* MgCdZn2O4 in Pm, No. 6, neutral Li at an interstitial site, 32-atom cell, from the pure elements: MACE-MPA-0 (machine-learned potential) defect formation enthalpy ΔHf -0.50 eV
* InGaS2, neutral Ga monovacancy in a sheet, 36-atom cell: r²SCAN+D4 (remark: doubtful: the moment doesn't fit the electron count, so bands are partly filled on this k-mesh) total magnetization of the cell 0.559 μ_B, maximum atom-resolved spin moment 0.031 μ_B
* Fe2NiO3, (001) film, about 13 Å thick: PBE DOS within ~0.2 eV of EF 0.765 states/eV per atom, degree of spin polarisation around EF -88.22 %, maximum atom-resolved spin moment 3.673 μ_B
* CoFe, (110) film, about 12 Å thick, with Ti for the outermost Fe: LDA magnetic moment 1.36 Bohr magnetons per atom
* GaAl5P6 in P1, No. 1, neutral P monovacancy (site 3 of 6), 48-atom cell, from the pure elements: PBEsol (remark: doubtful) defect formation enthalpy ΔHf 4.04 eV
* Sn3SiC4 in P3m1, No. 156: LDA DOS within ~0.4 eV of EF 0.212 states/eV per atom
* In2SeS in P3m1, No. 156: HSE06 calculated band gap 1.11 eV
* rock-salt CrN(110) surface in Fm-3m, No. 225, 8.6 Å film: revPBE (remark: not the ground state; doubtful: the cells may be in different spin or electronic states, so their differences needn't come from the stated change) magnetic moment 0.27 Bohr magnetons per atom
* chalcopyrite CuGaSe2: MACE-MPA-0 (machine-learned potential) volume 22.7 Å³/atom [expt.: volume 21.76 Å³/atom (293 K, diffraction)]
* B1 ZrC(001) surface, 7.0 Å film: r2SCAN average nearest-neighbor distance 2.290 Å, film thickness measured between the outermost atomic centers 4.629 Å, shortest interatomic contact 2.266 Å
* TaNbAsP in Pc, No. 7: SevenNet-l3i5 (machine-learned potential) E_form -0.79 eV/atom
* Lu2YN3(010) surface in Immm, No. 71, 4.8 Å film: PBE ionization potential (IP) 2.88 eV
* Ga2AlInO6 in R3, No. 146, neutral Ga monovacancy (site 2 of 2), 40-atom cell: WC total magnetization of the cell 3 μ_B, maximum atom-resolved spin moment 0.411 μ_B
* BaSrLiReO6 in F-43m, No. 216: r2SCAN (remark: doubtful) mh* (harmonic average over directions) 1.812 m₀
* ZrO2 in P42/nmc, No. 137, Nb dopant on a Zr site, under -0.5% of biaxial strain in the (001) plane, 12.5% Nb: PBEsol total magnetization of the cell 1 μ_B
* Ga3PAs2 in P3m1, No. 156, neutral As monovacancy (site 2 of 2), under +0.5% of biaxial strain in the (0001) plane ({111} on the underlying cubic axes), 24-atom cell, from the pure elements: PBE defect formation enthalpy ΔHf 2.88 eV
* PdSe2 in Pa-3, (001) surface, 15.8 Å film: PBEsol surface energy per unit area 0.37 J/m²
* FeCoNi2(110) surface in P4mm, No. 99, 3.5 Å film: PBEsol work function 4.78 eV
* K6Cl5Br in P2/m, No. 10, Cu dopant on a K site (site 4 of 4), 1 in 12: PET-OMAD-S (machine-learned potential) substitutional energy 3.79 eV
* Li2NbBiO6 in R-3, No. 148: MACE-MPA-0+D3(BJ) (machine-learned potential) C44 81.47 GPa, Hill-averaged Poisson ratio 0.269, longitudinal sound velocity vl (polycrystalline) 6.096 km/s, transverse elastic wave velocity in the polycrystal 3.428 km/s, θD from the mean sound velocity 501.4 K
* 6H-ZnS in P63mc, neutral Zn vacancy (site 3 of 3), 36-atom cell, S-rich: LDA defect formation enthalpy ΔHf 2.28 eV
* HfTiO4 in P21212, F substituting for O (next to 2 Hf and 1 Ti), 12.5% F: mBJ total magnetization of the cell 1 μ_B, maximum atom-resolved spin moment 0.776 μ_B
* Ta2O5 in Cmmm, (110) surface, 3.7 Å film: PBE0@PBE CBM depth below vacuum 2.91 eV [expt.: Ta2O5 (phase not stated): electron affinity 3.3 eV]
* Cd2TiSnO6 in R3, No. 146: PBEsol mh* (harmonic average over directions) 1.242 m₀